r²SCAN+U gives β-NiC2O4 a formation energy from the elements of -1.3 eV per atom. Measurements on it find a formation enthalpy of -857.1 kJ/mol, or -1.269 eV/atom (National Bureau of Standards tables' recommended value).
r²SCAN predicts that monoclinic AgCaSr (P21/c, monoclinic) has a formation energy from the elements of -0.2 eV per atom.
r²SCAN+rVV10 gives monoclinic Zn2Cd2Te3S (C2, monoclinic) a formation energy from the elements of -0.6 eV per atom.
r²SCAN gives GdNiC2 (Amm2) a formation energy from the elements of -0.4 eV per atom.
rev-vdW-DF2 gives rhombohedral Sb8S3 (R-3m, rhombohedral) a formation energy from the elements of -0.1 eV per atom.
r²SCAN+rVV10 gives Bi2Te3-type In2Te3 (R-3m) a formation energy from the elements of -0.4 eV per atom. When In2Te3 (F-43m) is measured, the formation enthalpy is -47.4 kcal/mol (298 K, combustion calorimetry).
r²SCAN+U predicts that Fe2Sc4O9 (P-3c1) has a formation energy from the elements of -3.1 eV per atom.
r²SCAN+U predicts that spinel Rh2MnO4 has a formation energy from the elements of -1.3 eV per atom.
r²SCANh gives monoclinic P2Te3O11 (P21/c, monoclinic) a formation energy from the elements of -1.6 eV per atom. Experiment gives it a formation enthalpy of -2594.4 kJ/mol (298 K).
r²SCAN gives rhombohedral Bi6PbO12 (R-3, rhombohedral) a formation energy from the elements of -1.1 eV per atom.
r²SCAN+rVV10 predicts that monoclinic Bi5InHg2 (Cm, monoclinic) has a formation energy from the elements of 0.1 eV per atom.
r²SCAN predicts that tetragonal Ga4Ca (I4/mmm, tetragonal) has a formation energy from the elements of -0.4 eV per atom.
r²SCAN gives monoclinic MgSi16O32 (P2/m, monoclinic) a formation energy from the elements of -2.9 eV per atom.
rev-vdW-DF2 predicts that ilmenite-type ZnGeO3 (R-3) has a formation energy from the elements of -1.7 eV per atom.
HSE06+D3 gives Bi2TeSe2 (R3m) a formation energy from the elements of -0.4 eV per atom. In experiments on Bi2TeSe2 (R-3m), the formation enthalpy is -128 kJ/mol, or -0.265 eV/atom.
r²SCAN0 gives monoclinic PbSrO2 (C2/c, monoclinic) a formation energy from the elements of -2.0 eV per atom.
r²SCAN predicts that tetragonal SnIn2ZnP4 (I-42m, tetragonal) has a formation energy from the elements of -0.3 eV per atom.
r²SCAN gives NiRhAs (P4/nmm) a formation energy from the elements of -0.4 eV per atom.
HSE06+D3 predicts that orthorhombic CrO3 (Ama2, orthorhombic) has a formation energy from the elements of -1.3 eV per atom. Experimentally, CrO3 (Ama2) has a formation enthalpy of -589.5 kJ/mol, or -1.527 eV/atom (298.15 K).
r²SCAN gives cubic MnNi2Si (Fm-3m, cubic) a formation energy from the elements of -0.4 eV per atom.
r²SCAN predicts that Na2PtO2 (Immm) has a formation energy from the elements of -1.2 eV per atom.
r²SCAN predicts that tetragonal AlRe4Ti5 (P4/m, tetragonal) has a formation energy from the elements of -0.5 eV per atom.
r²SCAN+rVV10 predicts that monoclinic ZnNa2SiO4 (Pc, monoclinic) has a formation energy from the elements of -2.4 eV per atom.
B3LYP predicts that NaAlSe2 (I4/mcm) has a formation energy from the elements of -1.3 eV per atom.
optB86b-vdW gives trigonal Bi4GeTe7 (P-3m1, trigonal) a formation energy from the elements of -0.2 eV per atom. Experiment gives it a formation enthalpy of -231.7 kJ/mol (powder, 298 K, EMF of concentration cells).
r²SCAN predicts that cubic Fe17Tc12 (I-43m, cubic) has a formation energy from the elements of 0.2 eV per atom.
r²SCAN predicts that triclinic Pr2SiO4CN2 (P-1, triclinic) has a formation energy from the elements of -2.5 eV per atom.
r²SCAN gives orthorhombic CuSbAs2 (Pmn21, orthorhombic) a formation energy from the elements of 0.0 eV per atom.
r²SCAN gives full-Heusler SnCo2Sc a formation energy from the elements of -0.4 eV per atom.
r²SCAN gives orthorhombic CaSeO3 (Pnma, orthorhombic) a formation energy from the elements of -2.0 eV per atom.
r²SCAN predicts that LaFeTeO6 (P-31c) has a formation energy from the elements of -2.1 eV per atom.
r²SCAN predicts that hexagonal MoLaGe3 (P63/mmc, hexagonal) has a formation energy from the elements of -0.5 eV per atom.